Computed values

According to r²SCAN+rVV10, hexagonal WMgN2 [P63/mmc] has an atomic volume of 9.6 Å³/atom.
According to r²SCAN, hexagonal TaSnS2 [P63/mmc] has an atomic volume of 21.0 Å³/atom. In experiments on it, the volume is 20.49 Å³/atom (diffraction).